Simulation summary

| Compound | Space group | System | Theory | Remark | Result | lab value |
|---|---|---|---|---|---|---|
| KTlO | C2/m | neutral O vacancy, O-rich | r2SCAN+rVV10 | - | energy of formation 3.48 eV | - |
| beta-Sn | I41/amd | no spin | r2SCAN+rVV10 | - | mean atomic volume 27.1 Å³ per atom | Sn (I41/amd): volume 27.06 Å³/atom (298 K, diffraction) |
| Fe3Ni3B2 | P21 | (101) surface | r²SCAN | - | surface energy 2.48 J m-2 | - |
| CdBiCsTe3 | Cmcm | - | r2SCAN+rVV10 | - | density ρ 6.14 g/cm^3; signed distance to the hull of all other phases (positive above) -3 meV/atom; cohesive energy Ec 2.70 eV per atom | - |
| Ag2SrSi2 | I4/mmm | - | r²SCAN | - | bulk modulus K 78 GPa | - |
| (0001) FeCd2SbO6 surface | R3 | - | r2SCAN+U | - | surface energy 0.73 J m-2 | - |
| Al5Cu3Sr | Cmcm | - | r²SCAN | - | density ρ 4.32 g/cm^3; signed distance to the hull of all other phases (positive above) 50 meV/atom; cohesive energy Ec 3.78 eV per atom; total DOS at the Fermi energy 0.30 per eV per atom | - |
| (100) Al5Se8 surface | F-43m | - | r²SCAN | - | surface energy 0.11 J m-2 | - |
| CoCu6O8 | Fm-3m | - | r²SCAN | - | mean atomic volume 12.1 Å³ per atom | - |
| TiPrLiO4 | P4/nmm | - | r²SCAN | - | mean atomic volume 12.1 Å³ per atom | - |
| Sc4P3Te | P63/mmc | - | r2SCAN+rVV10 | - | shear modulus of elasticity 66 GPa; modulus of elasticity in tension 161 GPa | - |
| (100) B1 hafnium carbide surface | - | - | RPBE | on (100), next to C and Hf | RPBE activation energy for H2 dissociation from the gas phase 0.72 eV; H2 dissociation TS energy (RPBE) 0.72 eV; RPBE dissociative adsorption energy of H2 (adjacent fragments) 0.53 eV | - |
| ScMg5 | Cmmm | (010) surface | r²SCAN | - | surface energy 0.75 J m-2 | - |
| Nb6FeRh | Pm-3 | (210) surface | r2SCAN+rVV10 | - | workfunction 4.16 eV | - |
| CuPd6Zr | P4/mmm | - | r²SCAN | - | mean atomic volume 15.1 Å³ per atom | - |
| Ge4Te3S | Pmn21 | (110) surface | r²SCAN | - | surface energy 0.15 J m-2 | - |